Formula; Symmetry; System; Theory; Remark; Computed minimum vertical band gap [eV]; expt.
(110) BC2N surface; #17; 7.7 Å film; DFT-PBE; -; 0.666; -
ZrHfS4; #10; two-dimensional crystal, 2 layers; DFT (LDA); -; 0.904; -
(11-20) silver bismuth sulfide surface; #166; 8.3 Å film; DFT-HSE06; -; 2.481; -
nadorite (PbSbO2Cl); -; -; DFT-HSE06; -; 2.864; -
C; Fd-3m; (110) surface, 8.8 Å film, hydrogen-capped; RPBE; doubtful; 3.324; bulk C (Fd-3m): smallest direct gap = 7.3 eV (ultraviolet reflectance with Kramers-Kronig analysis)
alpha-cristobalite-like CO2; P41212; (001) surface, 9.9 Å film; DFT-r2SCAN; -; 6.437; -
LuGaO3; C2/m; (001) surface, 11.9 Å film; DFT-PBEsol; doubtful; 1.646; -
natroxalate (NaCO2); -; -; r2SCAN+rVV10; -; 3.802; -